Task: estimate the SevenNet-0 (machine-learned potential) result for a sheet of Mo2Te3S (+4.8% biaxial strain in its plane).
Answer: elastic strain energy 31.19 meV atom⁻¹ and mean in-plane stress (σ_xx + σ_yy)/2 (negative in compression) 2.350 N/m

Q: What does MACE-MPA-0 (machine-learned potential) give for MnFe2Pt3Ni6 (Pmm2) (+2.4% biaxial strain in the (100) plane)?
A: The volume per atom is 12.9 Å³ per atom.

Q: What does MACE-MPA-0 (machine-learned potential) give for HfZrTi2O8 (P2)?
A: The volume per atom is 13.2 Å³ per atom.

Task: estimate the RPBE result for CdHg3SeTe3 (Pmm2).
Answer: volume per atom 37.3 Å³ per atom

Task: estimate the rigid-ion Morse (force field) result for SnGeSi2O8 (Pm) (-1% biaxial strain in the (010) plane).
Answer: elastic strain energy 2.843 meV atom⁻¹ and avg. in-plane stress (+ = tension) -4.895 GPa

Q: What does BLYP give for IrCo2Al (P4/mmm) (remark: doubtful: it includes the strain energy of another functional's geometry)?
A: The formation enthalpy is -0.19 eV/atom.

Q: What does GGA-PBE give for a sheet of TaSe2?
A: The vacuum work function is 5.39 eV.

Q: What does PET-OMat-S (machine-learned potential) give for InGaZnO4 (R3m) (-1.5% uniaxial strain along [1-100])?
A: The elastic strain energy is 1.312 meV atom⁻¹ and the tension-positive uniaxial stress is -2.260 GPa.

Q: What does GGA-PBE give for MgRh6P4 (P-6m2) (+2% biaxial strain in the (0001) plane)?
A: The near-Fermi-level density of states (DOS, window half-width ≈ 0.4 eV) is 0.467 states/eV per atom.

Q: What does LDA give for AuCuSn2 (Pmma)?
A: The compression modulus is 99 GPa.

Q: What does GGA-PBEsol give for Mn2ZrTiO6 (R3) (remark: not the ground state; doubtful)?
A: The average distance from the Mn site to its 3 nearest neighbors is 2.063 Å.

Q: What does rev-vdW-DF2 give for CdGe2I6 (P-3m1) (+3% biaxial strain in the (0001) plane)?
A: The electron effective mass is 0.29 m_e.

Q: What does LDA give for B2 NiAl?
A: The volume per atom is 11.3 Å³ per atom.
In the lab, it shows a volume of 11.96 Å³/atom (diffraction).

Task: estimate the HSE result for Sn2GeSiO8 (Cmmm) (+1.5% biaxial strain in the (001) plane).
Answer: theoretical bandgap 2.67 eV

Q: What does PBE+D3(BJ) give for CrI2 (P21) (+4.5% biaxial strain in the (010) plane, other dimensions held)?
A: The theoretical bandgap is 0.34 eV.

Q: What does GGA-PBEsol give for NiPt (Pm-3m)?
A: The volumetric mass density is 16.54 g/cc, the average nearest-neighbor distance ⟨d_NN⟩ is 2.548 Å, the cell parameter a is 2.943 Å and the minimum distance from Pt to any other atom is 2.548 Å.

Task: estimate the GLLB-SC result for SiO2 (P6222).
Answer: electron effective mass 0.57 m_e
In the lab, SiO2 (amorphous) shows an electron mass of 0.5 m_e (film, tunnelling effective mass, thermally grown thin oxide, Fowler-Nordheim tunnelling).

Task: estimate the GGA-PBE result for Na3SrYSe4 (P-43m).
Answer: hole eff. mass (directional harmonic avg.) 1.241 m_e

Q: What does PET-OMat-S (machine-learned potential) give for TiO (Pm-3m)?
A: The volume per atom is 11.3 Å³ per atom.
In the lab, TiO (Fm-3m) shows a volume of 9.89 Å³/atom (diffraction).

Q: What does LDA give for CdHgTe2 (P3m1) (+2% biaxial strain in the (0001) plane, other dimensions held)?
A: The lowest zone-center optical phonon frequency (negative if imaginary) is 24.88 cm⁻¹.

Task: estimate the GGA-PBEsol result for Ru4Rh2CoCuAl8 (Cmmm).
Answer: formation enthalpy -0.73 eV/atom

Q: What does HSE06@PBE give for Pb2CaI6 (P3m1)?
A: The theoretical lowest direct band-gap energy E_dir is 3.020 eV.

Task: estimate the HSE06@PBE result for NaSbTe2 (R-3m) (+3.6% uniaxial strain along [0001], other dimensions held).
Answer: theoretical bandgap 1.14 eV
Experimentally, unstrained NaSbTe2 (alloy, Fm-3m) has a band gap of 0.47 eV.

Q: What does vdW-DF-C09 give for Ge5C3 (P-43m)?
A: The volume per atom is 14.7 Å³ per atom.

Task: estimate the rev-vdW-DF2 result for FeC2N2S2 (C2/m).
Answer: formation enthalpy 0.14 eV/atom

Q: What does HSE03 give for SrCaHf2O6 (Fm-3m)?
A: The theoretical bandgap is 5.03 eV.

Q: What does GGA-PBE give for Ti2AlC (P63/mmc) (on the lattice of V2AlC)?
A: The near-Fermi-level density of states (DOS, window half-width ≈ 0.2 eV) is 0.369 states/eV per atom.

Task: estimate the GGA-PBEsol result for GdZnTl (P63/mmc) (remark: doubtful).
Answer: near-Fermi-level density of states (DOS, window half-width ≈ 0.2 eV) 0.554 states/eV per atom and spin polarization around the Fermi energy -30.86 %

Task: estimate the MACE-MPA-0+D3(BJ) (machine-learned potential) result for NaMnAs (P4/nmm) (+2.4% biaxial strain in the (110) plane, other dimensions held).
Answer: elastic strain energy 5.673 meV atom⁻¹ and avg. in-plane stress (+ = tension) 1.946 GPa

Q: What does GGA-PBE give for Sc2TaNbN4 (P3m1) (at 7.5 GPa)?
A: The volume per atom is 10.7 Å³ per atom.

Q: What does PET-OMat-S (machine-learned potential) give for MgSc2S4 (Fd-3m) (started as I-42d)?
A: The volume per atom is 21.9 Å³ per atom.
When it is measured, the volume is 21.43 Å³/atom (diffraction).

Task: estimate the GGA-PBE result for RhCu (P-6m2).
Answer: total magnetic moment per atom 0.19 μ_B/atom